First-principles data

According to DFT (LDA), wz-GaN with a cation-site Gd concentration of 33.3% ((0001) layer biaxially strained by -3%, one Ga₃₂Gd₁₆N₄₈ quasirandom cell, no configurational averaging) (remark: the same calculation in r2SCAN+rVV10 missed its lab check) has a high-frequency dielectric constant perpendicular to the c axis of 6.75 and a high-frequency dielectric constant parallel to the c axis of 6.83.

According to DFT (r2SCAN), the asymmetric 41.0° grain boundary (1 -11 7)/(3 -3 1) (Σ57) in fluorite NiSi2 (remark: not checked against measurements) has a grain boundary formation energy of 0.93 J/m^2.

According to HSE06 ΔSCF on r²SCAN geometries, gold at the zinc position in wurtzite zinc oxide (P6₃mc) (charge -1, atom: O with 3 Zn at 1.90 to 1.91 Å, 2.7 Å from the defect) (remark: such values missed their lab check) has a ΔBE(O 1s) vs. defect-free bulk of -1.36 eV.

According to DFT (r2SCAN), an extra Ru atom in amorphous Ta2O5 (charge +3, Fermi level at mid-gap, mean over cells' lowest sites) (remark: not checked against measurements; a learned potential made the glass) has a solution energy referenced to bulk Ru of 0.98 eV and a solution energy relative to a free Ru atom of -5.29 eV.

At the ωB97M-V//ωB97X-D3(BJ) level, gaseous SiCl(OiPr) (name: chloro(isopropoxo)silicon) (remark: not checked against measurements) shows an IP_ad of 8.92 eV.

At the DFT (r2SCAN) level, Ta2Se (P4/nmm) (remark: without dispersion, so weakly bound layers or chains may lie too far apart) shows a lattice parameter a of 3.375 Å and a unit-cell edge length c of 10.286 Å. In experiments on Ta2Se (P4/nmm), a = 3.375, c = 9.832 Å.

According to DFT (r2SCAN), a Zn atom (bonded to 4 O; 3.51 Å from the defect) at an O vacancy (charge 0; the missing O was bonded to 1 In, 1 Ga and 1 Zn; nearest metals Zn at 1.4 Å, Ga at 1.7 Å, In at 1.9 Å, Zn at 2.8 Å and Zn at 3.4 Å) in amorphous InGaZnO₄ with a low mass density of 5.53 g cm⁻³ (remark: such values missed their lab check; a learned potential made the glass) has a ⁶⁷Zn NQCC (C_Q) of 33.8 MHz and a quadrupole asymmetry parameter η of 0.41.

At the ωB97M-V/C-PCM//B3LYP-D4 level, the aqueous reaction between Si(CH₃)₃(OSi(OH)₃) and H₂O yielding Si(OH)(CH₃)₃ plus Si(OH)₄ (1 M undissociated species in pure water, implicit solvent only) (remark: checked against only a few measurements) shows a free energy of reaction ΔGr (T = 25 °C) of 5.8 kJ/mol.

According to r²SCAN+rVV10, a C atom (in CH3; bonded to 3 H, and to 3 Mo of the surface; one of 2 alike) of reacted GaMe3 (split into CH3Ga (on Mo) and 2 × CH3 (on Mo)) on bare Mo(110) slab (coverage = 0.89/nm2) (remark: other products may be lower) has a min. C-H bond distance of 1.11 Å, a C-H bond length (max) of 1.12 Å, a shortest C(adsorbate)–Mo(surface) bond length of 2.26 Å, a d_max(C–Mo) to the surface of 2.47 Å and a height above the topmost non-hydrogen atom of the adsorbate-free surface of 1.8 Å.

According to rev-vdW-DF2, CCHCH₂O/Co(0001) has a shortest adsorbate-to-substrate C–Co bond distance of 1.81 Å, a shortest adsorbate-to-substrate O–Co bond distance of 1.97 Å, a largest C-C bond length inside the adsorbate of 1.51 Å, a d_max(C-H) within the adsorbate of 1.11 Å and an internal C-O bond length of the adsorbate of 1.45 Å.

At the PBE0-D3(BJ)//ωB97X-D3(BJ) level, the protolytic elimination of HF from TaF₅ + N₂H₄ to form Ta(NH₂NH)F₄ in the gas phase (remark: the same calculation in ωB97M-V missed its lab check on transition metals' reaction enthalpies) shows a reaction enthalpy ΔHr (298 K) of 23.2 kJ/mol.

According to DFT (r2SCAN), cubic ruthenium aluminide (Pm-3m) (under uniaxial tension along [100], all other stress components relaxed) has an ε_trans along [010] at ε_axial = +1% of -0.3 %, an ε_trans along [010] at ε_axial = +2.5% of -0.8 %, an ε_trans along [010] at ε_axial = +5% of -1.5 %, an ε_trans along [010] at ε_axial = +7.5% of -2.1 %, an ε_trans along [010] at ε_axial = +10% of -2.8 % and an ε_trans along [010] at ε_axial = +12.5% of -3.4 %.

At the DFT (r2SCAN) level, interstitial H near the interface of pseudomorphic Si on Si0.75Ge0.25(001) (1.3 Å into the Si from interface 1, bonded to 2 Si at charge +1, bonded to 1 Si at charge -1) (remark: one site in one model; the same calculation in HSE06 missed its lab check) shows a +1/-1 CTL relative to the Si₀.₇₅Ge₀.₂₅ VBM of 0.37 eV.

At the RPBE//rev-vdW-DF2 level, the reaction SiCl2N(C(CH3)(NCH(CH3)2))(CH(CH3)2)* → iPr-amd* + SiCl2* on Co/Si-terminated CoSi(100) (iPr-amd: N,N'-diisopropylacetamidinate) shows a forward barrier Ea,fwd, referenced to the adsorbed reactant of 0.12 eV.

At the HSE06-D3(BJ)//r²SCAN+rVV10 level, the etch step (*C)3SiH + OH(g) → (*C)3Si• + H2O(g) (OH• taking H) on H-terminated 4H-SiC(0001) (one H per surface Si atom) (simulation cell of 0.98 nm²) (remark: this method missed its lab check on barriers; a lower path may exist; no saddle was found; on the hexagonally stacked one of this polytype's two terraces; semilocal DFT tends to lower or remove radicals' barriers) shows a maximum energy increase from any state to any later state along the reaction path, counting desorption of 0.17 eV.

According to RPBE//rev-vdW-DF2, the decomposition of chemisorbed or physisorbed AlH(CH₃)₂ to surface-bound Al(CH₃)₂ and H on Al/Ni-terminated NiAl(110) (remark: this method puts whole depositions too far uphill) has a surface reaction energy ΔE, each adsorbate in its own cell of -0.11 eV.